monoclinic HfZr₂Ti₂N₅ (hafnium zirconium titanium nitride) [Cm, no. 8], neutral titanium vacancy (V_Ti) (site 1 of 2), relative to the pure elements, supercell of 30 atoms | DFT-PBEsol | defect formation enthalpy ΔH_f 2.97 eV
delafossite silver nickelate [R3̄m, no. 166] | DFT-PBE | density of states N(E) averaged over approximately E_F ± 0.4 eV 0.482 states/eV per atom | electron spin polarization in an energy window around E_F 71.00 % | largest atomic spin magnetic moment 0.736 μB [experimental value: AgNiO2 (2H delafossite, charge-ordered tripled cell, P6322): ordered moment 1.552 μB (for Ni, 4 K, neutron powder diffraction)]
PbGeSi14 [P-42m], neutral Si vacancy (site 3 of 5), 32-atom cell | DFT-PBEsol | avg. 1NN radial relaxation around the defect (+ outward, − inward) -0.329 Å | greatest distance moved by any host atom 0.562 Å
trigonal Pb₃S₂Se(112̄0) slab [P3̄m1, no. 164], 4.3-Å-thick slab | DFT-PBEsol | calculated direct gap E_g,dir 1.825 eV
monoclinic ordered W₀.₅Mo₀.₅Te₂ [Cm, no. 8] | PET-OMat-S+D3(BJ) (machine-learned potential) (remark: without LO-TO splitting) | highest Γ-point phonon frequency 277 cm⁻¹
orthorhombic ordered PdGe₀.₅Si₀.₅ [Pmc2₁, no. 26] | DFT-PBE | unit cell dimension a 3.496 Å | lattice constant b 6.281 Å | length of lattice vector c 5.765 Å | density ρ 8.226 g/cm^3 | mean distance to the closest neighbouring atom 2.484 Å | smallest interatomic separation 2.447 Å
hcp Pb [P63/mmc], (10-10) surface, 17.9 Å film | rev-vdW-DF2 | electron work function 3.95 eV [experimental value: Pb (fcc, Fm-3m): work function 4.25 eV (photoelectric emission)]
trigonal ordered Ge₂.₅Si₀.₅C(112̄0) slab [P3m1, no. 156], 3.6-Å-thick slab | DFT-PBE | calculated direct gap E_g,dir 0.457 eV
trigonal C₂SiTi [P3m1, no. 156], neutral carbon vacancy (V_C) (next to 1 Si and 3 Ti), 36 atoms/cell | DFT-PBE (remark: doubtful) | net μ_spin per cell 0.376 μB | largest atomic spin magnetic moment 0.096 μB
rhombohedral GeSb₂Se₄ [R3m, no. 160] | r2SCAN+rVV10 | calculated energy gap 0.36 eV
ZrSiN2O [Cm] | DFT (LDA) | density ρ 3.886 g/cm^3 | mean distance to the closest neighbouring atom 1.769 Å | unit cell dimension a 5.454 Å | lattice constant b 9.780 Å | length of lattice vector c 5.307 Å | interaxial angle β in the conventional cell 99.53 °
tetragonal ordered Ge₀.₅Si₂.₅N₄ [I4̄, no. 82], oxygen substitutional on nitrogen (O_N) (next to 1 Ge and 2 Si), 1 in every 16 substituted | DFT (LDA) | net μ_spin per cell 1 μB | largest atomic spin magnetic moment 0.626 μB
zinc-blende CdS [F-43m], (110) surface, 4.2 Å film | vdW-DF-cx (remark: doubtful: it includes the strain energy of another functional's geometry) | specific surface energy 0.44 J/m2
rhombohedral TiVO₃ (titanium vanadium oxide) [R3̄, no. 148] | DFT-PBE | unit cell dimension a 5.057 Å | length of lattice vector c 14.07 Å
tetragonal CuSnO₂ (copper tin oxide) [P4mm, no. 99], two-dimensional structure, layer count 1 | SevenNet-l3i5 (machine-learned potential) (remark: doubtful: it includes the strain energy of another functional's geometry) | E_f -0.83 eV per atom
orthorhombic TaRuO₄ (tantalum ruthenium oxide) [Cmmm, no. 65], (100) face, 9.6-Å-thick slab | DFT (LDA) | mean distance to the closest neighbouring atom 1.932 Å | film thickness t from the outermost nuclear positions 8.790 Å | smallest interatomic separation 1.829 Å
monoclinic AlIn₂Ga₃N₆ (aluminum indium gallium nitride) [Cm, no. 8] | GFN1-xTB (tight binding) | G_Hill 40.81 GPa | Young's modulus (Voigt–Reuss–Hill average) 106.4 GPa | highest Γ-point phonon frequency of the simulation cell 496.2 cm⁻¹ | mixing enthalpy with respect to P31m AlIn₅N₆ and P31m AlGa₅N₆ -42.50 meV atom⁻¹ | Poisson's ratio (Voigt–Reuss–Hill average) 0.303 | empirical Vickers hardness estimate 6.163 GPa
rhombohedral indium monoselenide [R3m, no. 160], two-dimensional structure, number of layers: 3 | HSE06@PBE | electron affinity χ 4.44 eV [experimental value: InSe (layered, R3m): electron affinity 4.45 eV (few layers)]
monoclinic ordered Sb₂Se₁.₅Te₁.₅ [C2/m, no. 12] | r2SCAN+D4 (remark: doubtful: it includes the strain energy of another functional's geometry) | E_f -0.18 eV per atom
t-tellurium, iodine at a substitutional site (I_Te), 1 in every 27 substituted | PBE+D3(BJ) | unit cell dimension a 4.284 Å | length of lattice vector c 6.030 Å | average distance from the dopant site to its 2 nearest neighbors 3.247 Å | atomic volume change ΔΩ/Ω_0 0.840 %
hexagonal MoNiP (molybdenum nickel phosphide) [P6̄2m, no. 189], platinum substitutional on nickel (Pt_Ni), 1 in every 9 substituted | PET-OMat-S (machine-learned potential) | substitution energy E_sub 0.78 eV
tetragonal intermetallic CuNiAl(100) slab [I4mm, no. 107], 5.9-Å-thick slab | DFT-PBE | specific surface energy 1.82 J/m2
trigonal SSeSn [P3m1, no. 156] | DFT-HSE06 | calculated maximum gap around the Fermi energy 1.071 eV | calculated gap between the highest occupied and lowest unoccupied levels 1.071 eV [experimental value: SSeSn (alloy, P-3m1): band gap 1.59 eV (nanostructure, diffuse reflectance)]
tetragonal intermetallic VCoCuAl(110) slab [P4mm, no. 99], 3.9-Å-thick slab | DFT-PBE | specific surface energy 1.80 J/m2
monoclinic S₅Se₃Sn₂Zr₂ [Cm, no. 8], neutral selenium-on-tin antisite (Se_Sn) (next to 4 S and 2 Se), 24 atoms/cell | DFT-r2SCAN | avg. 1NN radial relaxation around the defect (+ outward, − inward) -0.054 Å | greatest distance moved by any host atom 0.138 Å
Heusler Co₂GaMn, neutral manganese-on-cobalt antisite (Mn_Co), relative to the pure elements, supercell of 32 atoms | PET-OMat-S (machine-learned potential) | defect formation enthalpy ΔH_f 0.47 eV
Ta2NbC3 [I4/mmm], (110) surface, 9.0 Å film | DFT-PBE | calculated energy gap 0.00 eV
In6P5As [P1], Se substituting for P (site 4 of 5), 1 in 10 | MS2 | calculated maximum gap around the Fermi energy 0.447 eV | calculated gap between the highest occupied and lowest unoccupied levels 0.000 eV
rhombohedral bismuth antimonide(112̄0) slab [R3m, no. 160], 13.3-Å-thick slab | DFT-PBEsol | IP 4.45 eV
orthorhombic BST50 [Amm2, no. 38], nitrogen substitutional on oxygen (N_O) (site 1 of 4), 1 in every 18 substituted | SevenNet-l3i5 (machine-learned potential) | substitution energy E_sub 4.95 eV
iron ditelluride, thin film exposing the (010) face, ~9 Å thick | DFT (LDA) | net magnetization 0.31 Bohr magnetons per atom
monoclinic silver(II) oxide(001) slab [P2₁/c, no. 14], 5.4-Å-thick slab | DFT-PBE | electron work function 6.07 eV